Formula  Symmetry  System  Functional  Remark  Result  experimental value
trigonal WNbS2Se2  P3m1  +0.8% biaxial strain parallel to (0001)  PBE+D3(BJ)  -  a-axis length 3.314 Å; lattice constant c 12.31 Å; calculated density 7.073 g/cm3; average nearest-neighbor distance 2.484 Å; minimum first-shell distance around W 2.431 Å; maximum distance from W to its first-shell neighbors 2.551 Å  -
MgZn2O3  P63mc  +1.6% uniaxial strain along [1-100]  PBEsol  -  a-axis length 3.290 Å; lattice constant c 15.42 Å; calculated density 4.719 g/cm3; average nearest-neighbor distance 1.977 Å; minimum first-shell distance around Zn 1.979 Å; maximum distance from Zn to its first-shell neighbors 1.989 Å  -
In2NAs  R3m  -  PBE  -  a-axis length 3.927 Å; lattice constant c 20.02 Å; calculated density 5.934 g/cm3; average nearest-neighbor distance 2.322 Å  -
monoclinic WMoGeSi3  Cm  +3% biaxial strain parallel to (001)  PBEsol  -  a-axis length 8.792 Å; unit cell dimension b 3.323 Å; lattice constant c 6.400 Å; calculated density 8.422 g/cm3; average nearest-neighbor distance 2.627 Å; minimum first-shell distance around Mo 2.623 Å  -
ZrTi3V2N6  Pmm2  -  PBEsol  -  a-axis length 2.991 Å; unit cell dimension b 4.245 Å; lattice constant c 8.967 Å; calculated density 6.137 g/cm3; average nearest-neighbor distance 2.078 Å  -
trigonal SrMn2As2  P-3m1  -2% biaxial strain parallel to (0001)  PBEsol  not the ground state  a-axis length 3.883 Å; lattice constant c 7.357 Å; calculated density 6.005 g/cm3; average nearest-neighbor distance 2.512 Å; minimum first-shell distance around Mn 2.375 Å; maximum distance from Mn to its first-shell neighbors 2.387 Å  SrMn2As2 (trigonal, corrugated honeycomb Mn layers, P-3m1): a = 4.29, c = 7.24 Å (single crystal, 5 K, single-crystal neutron diffraction)
Mg3ZnO4  Pm-3m  -  PBEsol  -  a-axis length 4.228 Å; calculated density 4.444 g/cm3; average nearest-neighbor distance 2.114 Å; minimum first-shell distance around O 2.114 Å; maximum distance from O to its first-shell neighbors 2.114 Å  -
rhombohedral SnHgSe2  R-3m  -  PBEsol  -  a-axis length 4.110 Å; lattice constant c 19.90 Å; calculated density 8.165 g/cm3; average nearest-neighbor distance 2.893 Å  -
trigonal SnSi5C6  P3m1  uniaxial strain ε = -3% along [11-20]  LDA  -  a-axis length 3.136 Å; lattice constant c 15.56 Å; calculated density 4.229 g/cm3; average nearest-neighbor distance 1.884 Å; minimum first-shell distance around Si 1.837 Å; maximum distance from Si to its first-shell neighbors 1.917 Å  -
monoclinic Pb5Se3Te2  C2/m  -1.6% biaxial strain parallel to (0001)  r²SCAN  -  a-axis length 7.621 Å; unit cell dimension b 4.397 Å; lattice constant c 18.71 Å; calculated density 8.171 g/cm3; average nearest-neighbor distance 3.129 Å; minimum first-shell distance around Te 3.224 Å  -
YAlO3  R-3c  +2% biaxial strain in the (0001) plane  PBE  -  a-axis length 5.405 Å; lattice constant c 12.62 Å; calculated density 5.112 g/cm3; average nearest-neighbor distance 1.999 Å; minimum first-shell distance around Y 2.270 Å; maximum distance from Y to its first-shell neighbors 2.270 Å  unstrained YAlO3 (perovskite, Pnma): density = 5.35 g/cm³ (from unit-cell volume)
orthorhombic HfTiV2O8  Imm2  -0.8% biaxial strain parallel to (001)  LDA  -  a-axis length 6.375 Å; unit cell dimension b 6.444 Å; lattice constant c 5.932 Å; calculated density 6.218 g/cm3; average nearest-neighbor distance 1.881 Å; minimum first-shell distance around V 1.852 Å  -
rhombohedral RhCo  R-3m  -  PBEsol  -  a-axis length 2.607 Å; lattice constant c 12.51 Å; calculated density 10.95 g/cm3; average nearest-neighbor distance 2.572 Å; minimum first-shell distance around Rh 2.572 Å; maximum distance from Rh to its first-shell neighbors 2.607 Å  -
orthorhombic In3SbBi2  Pmm2  +1% biaxial strain parallel to (001)  PBEsol  -  a-axis length 4.852 Å; unit cell dimension b 14.85 Å; lattice constant c 4.816 Å; calculated density 8.465 g/cm3; average nearest-neighbor distance 3.063 Å; minimum first-shell distance around Sb 3.034 Å  -
tetragonal In4AlP2As3  I-4m2  -  PBEsol  -  a-axis length 4.183 Å; lattice constant c 29.60 Å; calculated density 4.956 g/cm3; average nearest-neighbor distance 2.537 Å  -
gamma titanium aluminide  -  -  PBEsol  -  a-axis length 2.793 Å; lattice constant c 4.041 Å; calculated density 3.942 g/cm3; average nearest-neighbor distance 2.793 Å; minimum first-shell distance around Ti 2.793 Å; maximum distance from Ti to its first-shell neighbors 2.826 Å  TiAl (tetragonal P4/mmm): a = 2.831, c = 4.067 Å (phase in multiphase Ta-doped Ti-Al alloy, XRD Rietveld refinement); TiAl (γ, P4/mmm): density = 3.83 g/cm³